Simulation summary

Ag2 Ge1 Te4 Zn1 (space group I-42m) was studied in vdW-DF2, where its atomic volume equals 34.9 Å³/atom.

Within PET-OMat-S (machine-learned potential), Mg1 Mo2 Si2 (space group P4/mbm) is found to have an atomic volume of 14.8 Å³/atom.

Within r2SCAN-L, Ag2 As2 Hf1 (space group P-3m1) is found to have an atomic volume of 20.4 Å³/atom.

Within TM, C3 O1 Zr4 (space group Pm-3m) is found to have an atomic volume of 12.7 Å³/atom.

Within DFT-HSE06, F6 Pb1 Pd1 (space group R-3) (+1% biaxial strain parallel to (0001)) (remark: doubtful: it relaxed to a cell whose proportions differ from the given one's by over 8%) is found to have an atomic volume of 18.5 Å³/atom.

Within PET-OMat-S (machine-learned potential), Ag1 La3 N3 (space group P4/mmm) is found to have an atomic volume of 18.8 Å³/atom.

Within DFT-r2SCAN, ZrScAg2Ga2 (space group C2/m) is found to have an atomic volume of 18.4 Å³/atom.

pyrochlore Lu2V2O7 (space group Fd-3m) (+1.2% uniaxial strain along [110]) was studied in DFT-HSE06, where its atomic volume equals 11.1 Å³/atom.

ordered Ge0.25Si0.75 (space group P-4m2) (-1.5% biaxial strain parallel to (001)) was studied in optPBE-vdW, where its atomic volume equals 20.9 Å³/atom.

Within GFN1-xTB (tight binding), β-Sn (space group I41/amd) (+1.2% biaxial strain in the (100) plane) (remark: doubtful) is found to have an atomic volume of 21.4 Å³/atom. Experiment gives unstrained Sn (I41/amd) a volume of 27.06 Å³/atom (298 K, diffraction).

Within DFT (LDA), tetragonal Cu3AsS4 is found to have an atomic volume of 17.4 Å³/atom. Experimentally, Cu3AsS4 (Pmn21) has a volume of 18.27 Å³/atom (diffraction).

Within SevenNet-l3i5+D3(BJ) (machine-learned potential), F2 Hf1 N2 O6 (space group P-3m1) (remark: doubtful: it relaxed to a cell whose proportions differ from the given one's by over 8%) is found to have an atomic volume of 11.4 Å³/atom.

Within DFT (LDA), Zn (space group Fm-3m) is found to have an atomic volume of 13.2 Å³/atom. In experiments on Zn (P63/mmc), the volume is 15.21 Å³/atom (diffraction).

Within DFT-PBEsol, Ca3 Ge2 Sn1 Te6 (space group P1) is found to have an atomic volume of 30.1 Å³/atom.

CaLaAg2As2 (space group P-3m1) was studied in optB88-vdW, where its atomic volume equals 23.2 Å³/atom.

Within r2SCAN-L, ordered Ga0.5Al0.5P (space group Pmm2) is found to have an atomic volume of 20.3 Å³/atom.

Within DFT (LDA), Br4 V1 Zn1 (space group C2/m) (remark: not the ground state) is found to have an atomic volume of 23.7 Å³/atom.

Hg1 S1 Te3 Zn3 (space group P3m1) (+0.8% biaxial strain parallel to (10-10)) was studied in MACE-MPA-0 (machine-learned potential), where its atomic volume equals 29.4 Å³/atom.

Ti2S4Br3Cl (space group P1) was studied in SevenNet-l3i5+D3(BJ) (machine-learned potential), where its atomic volume equals 22.8 Å³/atom.

Within DFT-r2SCAN, In1 La1 Zn4 (space group Cmmm) is found to have an atomic volume of 19.4 Å³/atom.

Within BEEF-vdW, Cu3 Rb1 S2 (space group C2/m) is found to have an atomic volume of 19.8 Å³/atom.

Within PET-OMat-S (machine-learned potential), Ag1 Ti1 Zn2 (space group Fm-3m) is found to have an atomic volume of 15.7 Å³/atom.

Within DFT-r2SCAN, O1 Sc6 (space group P-31m) (P = 1 GPa) is found to have an atomic volume of 20.7 Å³/atom.

Within SG4, Pb3 Sn1 (space group P-4m2) is found to have an atomic volume of 39.6 Å³/atom.

C1 Nb1 Sn1 V1 (space group P-6m2) was studied in MS-B86bl, where its atomic volume equals 14.5 Å³/atom.

Within optPBE-vdW, Bi1 I1 Zn1 (space group Cmcm) is found to have an atomic volume of 38.3 Å³/atom.

Within PBEsol+D3, Au1 Cl1 Cs4 I2 (space group P2/m) is found to have an atomic volume of 48.3 Å³/atom.

Ti3AuN (space group Pm-3m) (+2% biaxial strain in the (001) plane) was studied in DFT-r2SCAN, where its atomic volume equals 14.3 Å³/atom.

Within DFT-HSE06, Pt1 Ti2 (space group I4/mmm) is found to have an atomic volume of 15.7 Å³/atom.

rock-salt HfN (space group Fm-3m) was studied in MS-PBEl, where its atomic volume equals 11.5 Å³/atom. In experiments on it, the volume is 11.53 Å³/atom (diffraction).

Within rev-vdW-DF2, Al1 Cu1 Ni1 Zr1 (space group F-43m) is found to have an atomic volume of 14.5 Å³/atom.

Within DFT-HSE06, Ta1 W3 (space group Immm) (-2% biaxial strain parallel to (001)) is found to have an atomic volume of 15.9 Å³/atom.